Computed values

Task: estimate the r²SCAN result for Pb2SeTe (space group R-3m, #166) (biaxially strained by +1.5% in the (0001) plane).
Answer: lattice constant a 4.562 Å, lattice constant c 43.31 Å, density 7.926 g/cm³, mean distance to the nearest neighbour 3.175 Å, shortest distance from Te to its first shell of neighbours 3.257 Å and longest distance from Te to its first shell of neighbours 3.262 Å

Task: estimate the r²SCAN result for CuGeP2 (space group I-42d, #122).
Answer: resistivity from phonons at 300 K (in the basal plane) 33.45 μΩ cm, resistivity from phonons at 300 K (along c) 27.70 μΩ cm, electron-phonon coupling constant λ 0.569 and electrons' mean free path at 300 K 5.385 nm

Task: estimate the rVV10 result for V2ZrS3Se3 (space group P3m1, #156).
Answer: volume 20.9 Å³/atom

Q: What does r²SCAN give for Co2C (space group Pnnm, #58) ([100] axis strained uniaxially by +2.4%)?
A: The density of states within about 0.2 eV of the Fermi level is 0.958 states/eV per atom, the energy relative to the unstrained cell is 3.554 meV/atom and the uniaxial stress, positive in tension is 5.331 GPa.

Q: What does HSE give for Al2At3 (space group I4_1/amd, #141)?
A: The volume is 37.2 Å³/atom.

Q: What does r²SCAN give for TiW3 (space group Fm-3m, #225) (remark: doubtful)?
A: The density of states within about 0.2 eV of the Fermi level is 0.776 states/eV per atom.

Measurements on unstrained SnV3 (Pm-3n) find a band gap of 0 eV (a metal, no gap).
Task: estimate the HSE12 result for A15 SnV3 (space group Pm-3n, #223) (biaxially strained by +1% in the (001) plane).
Answer: computed band gap 0.00 eV

Q: What does optB88-vdW give for Mg2HgZnTe4 (space group P-4m2)?
A: The computed smallest direct gap is 1.157 eV.